Relaxed structures from a DFT study of InN (P63mc) with C on 2.78% of the In sites (8.9×10²⁰ cm⁻³); periodic array of neutral dopants, at the undoped r2SCAN lattice

They can include metastable forms, forms that only their symmetry keeps from distorting, and reference structures, such as a clean host or a free molecule. Many lattices were held, and may come from another functional.

A doped cell (1 C, 35 In and 36 N atoms), relaxed in r2SCAN on the undoped crystal's lattice:
72
Lattice="5.3212 -9.2165 0 -5.3212 -9.2165 0 0 0 -11.4437" pbc="T T T"
N 0 -16.385 -9.366
N 0 -10.241 -9.272
N 0 -4.096 -9.284
N -1.727 -13.336 -9.244
N 1.727 -13.336 -9.244
N -3.545 -10.189 -9.244
N 3.545 -10.189 -9.244
N -1.817 -7.197 -9.244
N 1.817 -7.197 -9.244
In -1.773 -11.264 -8.58
In 1.773 -11.264 -8.58
In 0 -8.194 -8.58
In -1.778 -5.123 -8.61
In 1.778 -5.123 -8.61
In 0 -2.043 -8.61
In 0 -14.435 -8.491
In -3.632 -8.143 -8.491
In 3.632 -8.143 -8.491
N -1.794 -11.276 -6.395
N 1.794 -11.276 -6.395
N 0 -8.169 -6.395
N -1.768 -5.117 -6.44
N 1.768 -5.117 -6.44
N 0 -2.055 -6.44
N 0 -14.883 -6.237
N -4.021 -7.919 -6.237
N 4.021 -7.919 -6.237
C 0 -16.385 -5.715
In -1.757 -13.404 -5.727
In 1.757 -13.404 -5.727
In -3.618 -10.181 -5.727
In 0 -10.241 -5.717
In 3.618 -10.181 -5.727
In -1.861 -7.137 -5.727
In 1.861 -7.137 -5.727
In 0 -4.096 -5.721
N 0 -16.385 -4.134
N -1.78 -13.316 -3.573
N 1.78 -13.316 -3.573
N -3.554 -10.245 -3.573
N 3.554 -10.245 -3.573
N -1.773 -7.161 -3.573
N 1.773 -7.161 -3.573
N 0 -10.241 -3.545
N 0 -4.096 -3.546
In 0 -14.388 -3.019
In -3.592 -8.167 -3.019
In 3.592 -8.167 -3.019
In -1.775 -11.266 -2.866
In 1.775 -11.266 -2.866
In 0 -8.19 -2.866
In -1.774 -5.121 -2.846
In 1.774 -5.121 -2.846
In 0 -2.048 -2.846
N 0 -14.361 -0.822
N -3.569 -8.18 -0.822
N 3.569 -8.18 -0.822
N -1.783 -11.27 -0.684
N 1.783 -11.27 -0.684
N 0 -8.182 -0.684
N -1.784 -5.126 -0.673
N 1.784 -5.126 -0.673
N 0 -2.036 -0.673
In 0 -16.385 -0.065
In -1.741 -13.33 -0.007
In 1.741 -13.33 -0.007
In -3.546 -10.204 -0.007
In 0 -10.241 -0.002
In 3.546 -10.204 -0.007
In -1.805 -7.188 -0.007
In 1.805 -7.188 -0.007
In 0 -4.096 -0.008

A doped cell (1 C, 35 In and 36 N atoms), relaxed in r2SCAN on the undoped crystal's lattice:
72
Lattice="5.3212 -9.2165 0 -5.3212 -9.2165 0 0 0 -11.4437" pbc="T T T"
In -1.776 -13.297 -11.428
In 1.776 -13.297 -11.428
In -3.535 -10.251 -11.428
In 3.535 -10.251 -11.428
In -1.759 -7.174 -11.428
In 1.759 -7.174 -11.428
N 0 -16.385 -9.523
N 0 -10.241 -9.303
N 0 -4.096 -9.304
N -1.767 -13.313 -9.23
N 1.767 -13.313 -9.23
N -3.544 -10.234 -9.23
N 3.544 -10.234 -9.23
N -1.778 -7.174 -9.23
N 1.778 -7.174 -9.23
In 0 -14.423 -8.703
In -3.622 -8.149 -8.703
In 3.622 -8.149 -8.703
In -1.758 -11.256 -8.568
In 1.758 -11.256 -8.568
In 0 -8.21 -8.568
In -1.761 -5.113 -8.597
In 1.761 -5.113 -8.597
In 0 -2.062 -8.597
C 0 -16.385 -6.355
N 0 -14.967 -6.426
N -1.788 -11.273 -6.393
N 1.788 -11.273 -6.393
N 0 -8.176 -6.393
N -4.093 -7.877 -6.426
N 4.093 -7.877 -6.426
N -1.761 -5.113 -6.433
N 1.761 -5.113 -6.433
N 0 -2.063 -6.433
In -1.753 -13.412 -5.755
In 1.753 -13.412 -5.755
In -3.623 -10.173 -5.755
In 3.623 -10.173 -5.755
In -1.87 -7.137 -5.755
In 1.87 -7.137 -5.755
In 0 -10.241 -5.705
In 0 -4.096 -5.695
N -1.767 -13.319 -3.606
N 1.767 -13.319 -3.606
N -3.549 -10.231 -3.606
N 3.549 -10.231 -3.606
N -1.783 -7.171 -3.606
N 1.783 -7.171 -3.606
N 0 -10.241 -3.544
N 0 -4.096 -3.532
N 0 -16.385 -2.89
In 0 -14.309 -2.852
In -1.782 -11.27 -2.896
In 1.782 -11.27 -2.896
In -3.523 -8.206 -2.852
In 0 -8.182 -2.896
In 3.523 -8.206 -2.852
In -1.79 -5.129 -2.865
In 1.79 -5.129 -2.865
In 0 -2.03 -2.865
N 0 -14.239 -0.662
N -1.783 -11.27 -0.716
N 1.783 -11.27 -0.716
N -3.463 -8.241 -0.662
N 0 -8.182 -0.716
N 3.463 -8.241 -0.662
N -1.783 -5.126 -0.691
N 1.783 -5.126 -0.691
N 0 -2.037 -0.691
In 0 -16.385 -0.341
In 0 -10.241 -0.044
In 0 -4.096 -0.037

A doped cell (1 C, 35 In and 36 N atoms), relaxed in r2SCAN on the undoped crystal's lattice:
72
Lattice="5.3212 -9.2165 0 -5.3212 -9.2165 0 0 0 -11.4437" pbc="T T T"
In -3.556 -10.225 -11.438
In 0.001 -10.241 -11.438
In 3.558 -10.226 -11.438
In -1.808 -7.199 -11.422
In 1.809 -7.199 -11.423
In 0.001 -4.128 -11.438
N 0.001 -16.293 -9.321
N -1.783 -13.273 -9.33
N 1.784 -13.273 -9.329
N 0.001 -10.213 -9.271
N 0.001 -4.123 -9.272
N -3.575 -10.176 -9.244
N 3.577 -10.176 -9.244
N -1.838 -7.205 -9.206
N 1.839 -7.205 -9.207
In -1.784 -11.23 -8.606
In 1.786 -11.23 -8.606
In 0.001 -8.176 -8.556
In -1.8 -5.117 -8.607
In 1.802 -5.118 -8.607
In 0.001 -2.071 -8.6
In 0.001 -14.257 -8.545
In -3.67 -8.145 -8.489
In 3.671 -8.145 -8.49
N 0.001 -14.116 -6.458
N -1.814 -11.143 -6.432
N 1.816 -11.143 -6.431
N 0.002 -8.125 -6.376
N -1.803 -5.127 -6.434
N 1.805 -5.127 -6.434
N 0.001 -2.12 -6.428
N -4.093 -8.099 -6.166
N 4.093 -8.098 -6.165
In -1.759 -13.255 -5.775
In 1.761 -13.256 -5.775
In -3.611 -10.284 -5.693
In 3.613 -10.284 -5.693
In 0.001 -10.199 -5.725
In -1.869 -7.133 -5.696
In 1.871 -7.132 -5.695
In 0.001 -4.163 -5.725
C 0 -17.045 -5.513
N 0 -16.695 -4.151
N -1.793 -13.338 -3.592
N 1.794 -13.338 -3.592
N 0.001 -10.255 -3.551
N -1.783 -7.197 -3.556
N 1.783 -7.197 -3.555
N 0.001 -4.144 -3.551
N -3.554 -10.306 -3.545
N 3.556 -10.306 -3.544
In 0.001 -14.366 -3.065
In -3.556 -8.243 -2.954
In 3.556 -8.243 -2.953
In -1.761 -11.292 -2.856
In 1.763 -11.292 -2.856
In 0 -8.211 -2.847
In -1.778 -5.148 -2.849
In 1.779 -5.148 -2.848
In 0.001 -2.106 -2.826
N 0.001 -14.37 -0.864
N -3.576 -8.193 -0.78
N 3.577 -8.194 -0.779
N -1.78 -11.259 -0.69
N 1.782 -11.259 -0.689
N 0.001 -8.182 -0.668
N -1.777 -5.153 -0.682
N 1.779 -5.153 -0.682
N 0.001 -2.069 -0.661
In -1.755 -13.328 -0.05
In 0.001 -16.368 -0.036
In 1.756 -13.329 -0.05
